Calculated properties

cubic RbCaCl$_{3}$
functional: GW (G0W0 from PBE)
calculated band gap: 7.6 eV

BiSbSTe2 [Pm]
functional: DFT-PBEsol
calculated band gap: 0.2 eV

Sb$_{2}$Te$_{3}$, 2D slab, -1% in-plane biaxial strain
functional: HSE06@PBE
calculated band gap: 1.0 eV

MoS2, sheet, on the lattice of MoSe2
functional: DFT-PBEsol
calculated band gap: 0.9 eV

TaWN$_{2}$ [No. 156], [0001] axis strained uniaxially by +2%
functional: DFT-r2SCAN
calculated band gap: 0.0 eV

Mo$_{2}$Se$_{3}$Te [No. 156], [0001] axis strained uniaxially by +1.5%
functional: GW (G0W0 from PBE)
calculated band gap: 1.0 eV
experimental value: Mo2Se3Te (alloy, P63/mmc): optical gap = 1.42 eV (1 layer, photoluminescence peak)

SrZrNi$_{4}$P$_{4}$ [No. 12], -0.5% (100) biaxial strain
functional: optB86b-vdW
calculated band gap: 0.0 eV

In$_{4}$AlBPAs$_{5}$ [No. 8]
functional: DFT-PBEsol
calculated band gap: 0.0 eV